Calculations on defect zinc-blende Si<sub>3</sub>P<sub>4</sub> with PET-OMat-S (machine-learned potential) (remark: without LO-TO splitting) yield a highest Γ-point phonon frequency of 500 cm-1. Experimentally, Si3P4 (P-43m) has a highest zone-centre phonon of 494 cm⁻¹ (nanostructure, infrared absorption). Calculations on Nb5Ir (Cmmm) with MACE-MPA-0 (machine-learned potential) (remark: without LO-TO splitting) yield a highest Γ-point phonon frequency of 235 cm-1. With PET-OMat-S (machine-learned potential), we obtain for V<sub>4</sub>Nb<sub>5</sub> (I4/mmm, No. 139) (remark: without LO-TO splitting) a highest Γ-point phonon frequency of 209 cm-1. Calculations on KInC<sub>2</sub>O<sub>6</sub> (R-3, No. 148) with MACE-MPA-0+D3(BJ) (machine-learned potential) (remark: without LO-TO splitting) yield a highest Γ-point phonon frequency of 1363 cm-1. With MACE-MPA-0 (machine-learned potential), we obtain for Au<sub>7</sub>Pd<sub>2</sub>In<sub>2</sub> (Immm, No. 71) (remark: without LO-TO splitting) a highest Γ-point phonon frequency of 141 cm-1. Calculations on La<sub>2</sub>SbTe (Fd-3m, No. 227) with PET-MAD-S 1.6 (machine-learned potential) (remark: without LO-TO splitting) yield a highest Γ-point phonon frequency of 137 cm-1. Calculations on NiCo6Pt (P-6m2) with PBEsol (remark: without LO-TO splitting) yield a highest Γ-point phonon frequency of 287 cm-1. Calculations on ZrNiCuIn (F-43m) with PET-OMat-S (machine-learned potential) (remark: without LO-TO splitting) yield a highest Γ-point phonon frequency of 192 cm-1. Calculations on Mn<sub>2</sub>CuCd (F-43m, No. 216) with PET-OMat-S (machine-learned potential) (remark: without LO-TO splitting) yield a highest Γ-point phonon frequency of 202 cm-1. Calculations on NaCl-type barium sulfide (biaxial ε<sub>∥</sub> = +1.6%, (111) plane) with PBEsol (remark: without LO-TO splitting) yield a highest Γ-point phonon frequency of 142 cm-1. Experimentally, unstrained BaS (Fm-3m) has a highest zone-centre phonon of 150 cm⁻¹ (infrared reflection TO mode). With r2SCAN+D3(BJ), we obtain for C9H9ClO3 (P21) (at 2 GPa) (remark: without LO-TO splitting) a highest Γ-point phonon frequency of 3250 cm-1. With PET-MAD-S 1.6 (machine-learned potential), we obtain for Mg<sub>5</sub>Ag<sub>6</sub>Cd (Immm, No. 71) (remark: without LO-TO splitting) a highest Γ-point phonon frequency of 246 cm-1. With PBEsol, we obtain for LiSc<sub>4</sub>Ru<sub>2</sub> (R-3m, No. 166) (remark: without LO-TO splitting) a highest Γ-point phonon frequency of 403 cm-1. With HSE06, we obtain for NbMnRhAl (F-43m, No. 216) (remark: without LO-TO splitting) a highest Γ-point phonon frequency of 320 cm-1. Calculations on Sc<sub>3</sub>FeN (Pm-3m, No. 221) with PET-OMat-S (machine-learned potential) (remark: without LO-TO splitting) yield a highest Γ-point phonon frequency of 458 cm-1. Calculations on HfBi (P2<sub>1</sub>3, No. 198) with r2SCAN (remark: without LO-TO splitting) yield a highest Γ-point phonon frequency of 155 cm-1. Calculations on CsPb2F5 (I4/mmm) with LDA (remark: without LO-TO splitting) yield a highest Γ-point phonon frequency of 342 cm-1. With PET-MAD-S 1.6 (machine-learned potential), we obtain for TaW<sub>7</sub> (I4/mmm, No. 139) (remark: without LO-TO splitting) a highest Γ-point phonon frequency of 191 cm-1. With PET-OMat-S (machine-learned potential), we obtain for ordered ScP<sub>0.5</sub>Sb<sub>0.5</sub> (P6<sub>3</sub>/mmc, No. 194) (remark: without LO-TO splitting) a highest Γ-point phonon frequency of 304 cm-1. With PET-MAD-S 1.6 (machine-learned potential), we obtain for KNa2Bi (Pmmn) (remark: without LO-TO splitting) a highest Γ-point phonon frequency of 181 cm-1. With PBEsol, we obtain for Fe<sub>7</sub>Pd (Pmmm, No. 47) (remark: without LO-TO splitting) a highest Γ-point phonon frequency of 311 cm-1. With PET-OMAD-S (machine-learned potential), we obtain for MgAu<sub>2</sub>SiSe<sub>4</sub> (I-42m, No. 121) (remark: without LO-TO splitting) a highest Γ-point phonon frequency of 381 cm-1. With MACE-MPA-0 (machine-learned potential), we obtain for K2InBiCl6 (R3) (remark: without LO-TO splitting) a highest Γ-point phonon frequency of 236 cm-1. Calculations on HgMgSeTe (R3m) with r2SCAN (remark: without LO-TO splitting) yield a highest Γ-point phonon frequency of 288 cm-1.